Calculated properties

[PET-OMat-S (machine-learned potential)] Mo₃ZrSi₂Ge₂ (#25), at a pressure of 12 GPa (remark: doubtful: it relaxed to a cell whose proportions differ from the given one's by over 8%): cell volume per atom = 15.3 Å³/atom
[DFT-PBEsol] ordered AlP₀.₅As₀.₅ (#115): cell volume per atom = 21.7 Å³/atom
[DFT-PBE] cubic perovskite MoBaO₃: cell volume per atom = 13.5 Å³/atom
[PBE+U] SnEu₂Li₂ (#43): cell volume per atom = 28.7 Å³/atom
[DFT-PBE] Mn₁₁ReY (#44): cell volume per atom = 12.7 Å³/atom
[DFT-PBEsol] Ag₂FBr (#123): cell volume per atom = 19.0 Å³/atom
[DFT-PBE] ordered Hf₀.₅Zr₀.₅N (#187), -3% equibiaxial strain in (112̄0): cell volume per atom = 11.4 Å³/atom
[DFT-PBE] NbTiO4 (Pmn21): cell volume per atom = 11.3 Å³/atom
[DFT-r2SCAN] B2 RuHf: cell volume per atom = 16.9 Å³/atom; vs observed: volume = 16.90 Å³/atom (diffraction)
[DFT (LDA)] Ni₃Co (#166), -1.5% equibiaxial strain in (0001): cell volume per atom = 9.8 Å³/atom
[rigid-ion Morse (force field)] GeSi₂O₆ (#5): cell volume per atom = 13.7 Å³/atom
[PET-OMat-S (machine-learned potential)] Pb3Si3C2 (P3m1): cell volume per atom = 20.0 Å³/atom